| Formula | Space group | System | Theory | Result | lab value |
|---|---|---|---|---|---|
| tetragonal V$_{5}$C$_{2}$H$_{4}$ | I4/mmm, no. 139 | - | DFT-PBE | bulk modulus 217 GPa | - |
| monoclinic NaMn$_{2}$O$_{4}$ | C2/m, no. 12 | - | r²SCAN+U | magnetic moment 0.00 μB/atom | - |
| LiTiSi2O6 | C2/c | - | DFT-r2SCAN | magnetic moment 0.10 μB/atom | - |
| rhombohedral Mn$_{2}$FeSbO$_{6}$ | R3, no. 146 | - | r²SCAN+U | largest atomic moment 4.16 μB; magnetisation 0.51 T; lead of parallel spins over the best other order -95.8 meV per magnetic atom | Mn2FeSbO6 (ilmenite-type, Fe/Sb disordered, R-3): saturation moment per atom 0.435 μB (ceramic, 10 K, SQUID magnetometry) |
| orthorhombic BiTaO$_{4}$ | P2$_{1}$2$_{1}$2, no. 18 | - | DFT-HSE06 | magnetic moment 0.00 μB/atom | - |
| cubic Cs$_{2}$GeCl$_{6}$ | Fm$\bar{3}$m, no. 225 | - | r²SCAN+rVV10 | magnetic moment 0.00 μB/atom | - |
| orthorhombic Mn$_{2}$NiSi$_{6}$ | Cmmm, no. 65 | no spin | DFT-r2SCAN | shear modulus 126 GPa; Young's modulus 307 GPa | - |
| rhombohedral LuBiSe$_{3}$ | R3m, no. 160 | - | DFT-HSE06 | computed least direct gap 1.55 eV | - |
| hexagonal Ti$_{2}$O$_{3}$(SO$_{4}$) | P6$_{2}$22, no. 180 | - | DFT-HSE06 | magnetic moment 0.00 μB/atom | - |
| quartz-type BAsO$_{4}$ | P3$_{1}$21, no. 152 | - | DFT-HSE06 | computed least direct gap 6.67 eV | - |
| CsCuMgSe2 | I-4m2 | - | DFT-PBE | magnetic moment 0.00 μB/atom | - |
| orthorhombic Lu$_{3}$Ni | Cmcm, no. 63 | - | DFT-PBE | density 10.00 g/cm³; cohesive energy 4.55 eV/atom; states at Fermi level 1.43 per eV per atom | - |
| tetragonal Lu$_{4}$ZrTl$_{3}$ | I4/mcm, no. 140 | - | DFT-r2SCAN | computed band gap 0.00 eV | - |
| hexagonal Ce$_{2}$Os$_{9}$B$_{6}$ | P6/mmm, no. 191 | - | DFT-PBE | volume 14.1 Å³/atom | - |
| tetragonal KMn$_{2}$Sb$_{2}$ | I4/mmm, no. 139 | - | DFT-r2SCAN | volume 27.0 Å³/atom | - |
| monoclinic ZnSiTe$_{3}$ | C2/m, no. 12 | - | DFT-r2SCAN | volume 35.5 Å³/atom | - |
| rhombohedral Lu$_{2}$Po$_{2}$S | R$\bar{3}$m, no. 166 | - | HSE06+D3 | formation energy -1.47 eV/atom | - |
| orthorhombic Pd$_{2}$HgSb$_{2}$ | Pmmn, no. 59 | - | r²SCAN+rVV10 | formation energy -0.32 eV/atom | - |
| CaPt(CN)2 | P21/m | - | DFT-r2SCAN | magnetic moment 0.00 μB/atom | - |
| V3Mn3BeSi2 | P-62m | - | DFT-r2SCAN | bulk modulus 118 GPa | - |
| hexagonal KYCu$_{2}$P$_{2}$ | P6$_{3}$/mmc, no. 194 | - | DFT-HSE06 | magnetic moment 0.00 μB/atom | - |
| A-site-ordered perovskite Fe4Cu3HoO12 | Im-3 | - | r²SCAN+U | formation energy -1.62 eV/atom | - |
| monoclinic CuCl$_{2}$ | C2/c, no. 15 | - | r²SCAN+rVV10 | formation energy -0.77 eV/atom | CuCl2 (C2/m): formation enthalpy -220.1 kJ/mol (298 K) |
| triclinic ordered Ga$_{0.5}$Al$_{1.5}$Te$_{3}$ | P1, no. 1 | - | DFT-r2SCAN | density 4.66 g/cm³; energy above competing phases 14 meV/atom; cohesive energy 3.23 eV/atom | - |